Computed values

When LiAlTi2O6 (Pmm2) is calculated with r²SCAN, the calculated VBM–CBM gap is 3.4 eV.

We ran TPSS on Ba2TiSnO6 (P4/mmm) and found that its calculated VBM–CBM gap is 2.4 eV.

When ZnSiO3 (Pnma) is calculated with HSE, the calculated VBM–CBM gap is 5.8 eV.

We ran HSE on CdCl2-type cobalt chloride (-0.8% axial strain in the [11-20] direction) and found that its calculated VBM–CBM gap is 4.1 eV. Measurements on unstrained CoCl2 (R-3m) find an optical gap of 3.35 eV (single crystal, charge-transfer absorption edge).

We ran PBE+SOC on LiWRu2 (Fm-3m) and found that its calculated VBM–CBM gap is 0.0 eV.

When Au3Br2I (I4/mmm) is calculated with GGA-PBE, the calculated VBM–CBM gap is 0.0 eV.

We ran PW91 on magnesium tin nitride (P3m1) (biaxial ε∥ = -3%, (0001) plane) and found that its calculated VBM–CBM gap is 0.0 eV. In experiments on unstrained MgSnN2 (alloy, Fm-3m), the band gap is 2.3 eV.

When Pb2HgSn2Te5 (P4mm) (pressurized to 1 GPa) is calculated with DFT-LDA, the calculated VBM–CBM gap is 0.0 eV.

We ran GGA-PBEsol on CoPd2Fe (P4/mmm) and found that its calculated VBM–CBM gap is 0.0 eV.

When Nb7V (P2/m) is calculated with RPBE, the calculated VBM–CBM gap is 0.0 eV.

When ScInSi2O7 (C2) (+2% biaxial strain in the (010) plane) is calculated with r²SCAN+rVV10, the calculated VBM–CBM gap is 4.2 eV.

When InGa2AlO6 (R3) (+1% [1-100] uniaxial strain, lateral dimensions fixed) is calculated with GGA-PBEsol, the calculated VBM–CBM gap is 2.5 eV.

We ran r²SCAN+D3(BJ) on AlB3N4 (P-6m2) (pressurized to 2 GPa) and found that its calculated VBM–CBM gap is 2.7 eV.

When chalcopyrite MgSiP2 (I-42d) is calculated with HSE06@PBE, the calculated VBM–CBM gap is 1.9 eV. Measurements on it find a band gap of 2.34 eV (chalcopyrite, UV-vis-NIR transmittance).

When InCu7O4 (C2/m) (biaxial ε∥ = -1%, (100) plane) is calculated with GGA-PBE, the calculated VBM–CBM gap is 0.2 eV.

When KLiTa2O6 (R32) (pressurized to 4 GPa) is calculated with GGA-PBE, the calculated VBM–CBM gap is 2.7 eV.